DFT results

| Formula | Symmetry | Theory | Remark | Net magnetic moment [μB/atom] | measured |
|---|---|---|---|---|---|
| C15 ZrV2 | - | vdW-DF2 | - | 0.00 | - |
| scheelite-type lithium gadolinium fluoride | - | r²SCAN+D4 | in its own antiferromagnetic order | 0.00 | - |
| cubic HfRh3 | Pm-3m | r2SCAN meta-GGA | - | 0.00 | - |
| tetragonal Sr-122 | I4/mmm | HSEsol | in its own antiferromagnetic order | 0.00 | - |
| ferberite (iron tungstate) | - | rVV10 | in its own antiferromagnetic order | 0.00 | - |
| monoclinic chromium(II) fluoride | P21/c | BEEF-vdW | - | 1.33 | - |
| paramelaconite (Cu4O3) | - | vdW-DF3-opt2 | in its own antiferromagnetic order | 0.00 | - |
| tetragonal cerium tetraboride | P4/mbm | revPBE | - | 0.00 | - |
| Eu2O2(SO4) | C2/c | vdW-DF3-opt2 | - | 1.33 | - |
| Gd3Ga5O12 | Ia-3d | RPBE | in its own antiferromagnetic order | 0.00 | - |
| δ3-molybdenum mononitride | - | PBE0 | - | 0.00 | - |
| rhombohedral LiCa3OsO6 | R-3c | MS2 | in its own antiferromagnetic order | 0.00 | - |
| niobium iron antimonide half-Heusler | - | revPBE+D3 | - | 0.00 | - |
| Ni2TiAl | Fm-3m | HSEsol | - | 0.15 | - |
| cubic zinc chromite | Fd-3m | optB88-vdW | in its own antiferromagnetic order | 0.00 | - |
| α-chromium(III) oxide | - | HSE06+D3 | in its own antiferromagnetic order | 0.00 | - |
| C15 ZrCo2 | Fd-3m | r²SCAN0 | in its own antiferromagnetic order | 0.00 | - |
| CrOCl | Pmmn | DFT-LDA | in its own antiferromagnetic order | 0.00 | - |
| tetragonal EuIrGe3 | I4mm | HSEsol | in its own antiferromagnetic order | 0.00 | saturation moment per atom = 1.4 μB (single crystal, in a saturating field, high-field magnetization) |
| PrFe4P12 | Im-3 | PBE+D3 | 4f moments left out | 0.00 | - |
| U3Si | I4/mcm | rVV10 | - | 0.00 | - |
| CsGdHgSe3 | Cmcm | rev-vdW-DF2 | in its own antiferromagnetic order | 0.00 | - |
| orthorhombic dicobalt silicide | - | BLYP | - | 0.26 | - |
| FeV2O4 | Fd-3m | HSEsol | - | 1.14 | saturation moment per atom = 0.279 μB (spinel) |